According to SevenNet-l3i5 (machine-learned potential), TlAgGeF6 [P312, no. 149] has a volume of 19.0 Å³ per atom.
At the r2SCAN level, MoRh3Al2 [P4/mmm] shows a density of 9.318 g/cm³, a mean distance to the nearest neighbour of 2.585 Å, a lattice constant a of 2.868 Å, a lattice constant c of 9.937 Å and a mean distance from the Rh site to its 8 nearest neighbours of 2.621 Å.
According to MVS, GaCuBe2S4 [I-42m, no. 121] has a hole mass (harmonic mean over directions) of 0.739 m_e.
According to revTPSS, CuZrHf [P4/nmm, no. 129] (remark: doubtful: it includes the strain energy of another functional's geometry) has a formation energy of -0.14 eV per atom.
According to r2SCAN, Pd8Pt2NbTa [C2/m, no. 12] (+4.5% axial strain in the [100] direction) has a computed band gap of 0.00 eV.
According to SevenNet-l3i5 (machine-learned potential), ZnCoRuTa [F-43m, no. 216] has a longitudinal speed of sound in a polycrystal of 5.053 km/s, a transverse speed of sound in a polycrystal of 2.050 km/s and an elastic Debye temperature of 286.4 K.
At the r2SCAN level, Pt3Mg2As [R-3m, no. 166] shows a density of states within about 0.2 eV of the Fermi level of 0.305 states/eV per atom.
According to PET-MAD-S 1.6 (machine-learned potential), NaIrTe2 [R3m] has a bulk modulus of 49 GPa.
At the PBEsol level, Cu2MgSe2 [R-3m, no. 166] shows a lowest optical phonon at the zone centre (negative if imaginary) of 67.19 cm⁻¹.
According to MACE-MPA-0 (machine-learned potential), Al3NiPtCu [P4mm, no. 99] has a volume of 13.2 Å³ per atom.
According to PBEsol, ordered Mg0.5Zn0.5Se [R-3m, no. 166] (ε_biax = +2% in the (0001) plane) has a volume of 19.8 Å³ per atom.
At the r2SCAN level, ZnCo2Nb [Fm-3m, no. 225] (ε_biax = +2.4% in the (001) plane) shows a volume of 13.0 Å³ per atom.
According to r2SCAN, ZnMg3S2Te2 [Pmm2, no. 25] (remark: doubtful) has a hole mass (harmonic mean over directions) of 0.763 m_e.
At the r2SCAN+D3(BJ) level, CdI2-type titanium ditelluride (+0.5% axial strain in the [1-100] direction) (remark: without LO-TO splitting) shows a highest zone-center phonon frequency of 273 cm⁻¹.
According to LDA, Ca2SrAs2 [P-3m1, no. 164] (in the unit cell of SrCa2P2) has a computed smallest direct gap of 1.758 eV.
According to PBEsol, Hf4SnC2Se [P-6m2] has a lowest optical phonon at the zone centre (negative if imaginary) of 63.90 cm⁻¹, a resistivity from phonons at 300 K (in the basal plane) of 16.49 μΩ cm, an electron-phonon coupling constant λ of 0.378 and an electrons' mean free path at 300 K of 9.067 nm.
According to SevenNet-l3i5 (machine-learned potential), Al2HfSc3C2 [P3m1, no. 156] has an elastic constant C44 of 61.32 GPa, a Poisson's ratio (Hill average) of 0.250, a longitudinal speed of sound in a polycrystal of 5.939 km/s, a transverse speed of sound in a polycrystal of 3.428 km/s and an elastic Debye temperature of 437.3 K.
At the HSE06 level, GaTa3 [Pm-3n, no. 223] shows a volume of 17.2 Å³ per atom.
According to r2SCAN, InScSe2 [Amm2, no. 38] has a shear modulus (Hill average) of 32.38 GPa, a Young's modulus (Hill average) of 80.43 GPa, a Poisson's ratio (Hill average) of 0.242, a longitudinal speed of sound in a polycrystal of 4.074 km/s, a transverse speed of sound in a polycrystal of 2.377 km/s and an elastic Debye temperature of 275.9 K.
At the HSE06 level, AlNi6Zr [P4/mmm, no. 123] (under an applied pressure of 16 GPa) shows a lowest optical phonon at the zone centre (negative if imaginary) of 158.4 cm⁻¹.
According to PET-OMAD-S (machine-learned potential), NaAlAsH [P63mc] has a volume of 18.5 Å³ per atom.
At the rMS-RPBEl level, SnInCd2Sr [Fmm2, no. 42] shows a density of states within about 0.4 eV of the Fermi level of 0.255 states/eV per atom.
According to r2SCAN, RbNaCa2AsSb [P4mm] (remark: without LO-TO splitting) has a highest zone-center phonon frequency of 217 cm⁻¹.
At the PBEsol level, GaInNSb [Pm, no. 6] shows a density of 6.538 g/cm³, a mean distance to the nearest neighbour of 2.212 Å, a lattice constant a of 5.707 Å, a lattice constant b of 3.233 Å, a lattice constant c of 9.157 Å and a β of the conventional cell of 105.7 °.
At the r2SCAN level, IrCrTa2 [P4/mmm, no. 123] (ε_biax = -2.4% in the (001) plane) shows a lattice constant a of 3.061 Å, a lattice constant c of 6.437 Å, a density of 16.69 g/cm³, a mean distance to the nearest neighbour of 2.661 Å, a shortest distance from Ta to its first shell of neighbours of 2.623 Å and a longest distance from Ta to its first shell of neighbours of 3.474 Å.
According to r2SCAN, Ga3Cu2 [P-3m1, no. 164] has a lowest optical phonon at the zone centre (negative if imaginary) of 85.48 cm⁻¹.
According to HSE12, scrutinyite-type tin dioxide (ε_biax = +2.4% in the (001) plane, all other strains zero) has a computed smallest direct gap of 3.136 eV. Experiment gives SnO2 (Pbcn) a band gap of 3.74 eV (film, optical transmission).
According to Stillinger-Weber (force field), Zn3CdS3Te [Cm, no. 8] (uniaxial ε_[100] = +3%, ε⊥ = 0) has an energy relative to the unstrained cell of 7.954 meV/atom and a uniaxial stress, positive in tension of 3.554 GPa.
According to HSE06, Sn2CGe [Fmm2, no. 42] has a density of states within about 0.2 eV of the Fermi level of 0.239 states/eV per atom and a mean Fermi velocity of 9.403 10⁵ m/s.
According to r2SCAN, HfAg2MgTe4 [I-42m, no. 121] has a hole mass (harmonic mean over directions) of 0.973 m_e and a highest zone-centre vibration of the computed cell of 224.0 cm⁻¹.
According to r2SCAN, YTlSe2 [P63/mmc] (+1% biaxial strain in the (0001) plane) has a lowest optical phonon at the zone centre (negative if imaginary) of 32.95 cm⁻¹, a mean electronic relative permittivity of 7.126, a long-wavelength refractive index (mean over directions) of 2.670 and a birefringence (extraordinary less ordinary index) of 0.121.
At the r2SCAN level, Al4Cu2Ir [Cmmm, no. 65] (remark: without LO-TO splitting) shows a highest zone-center phonon frequency of 396 cm⁻¹.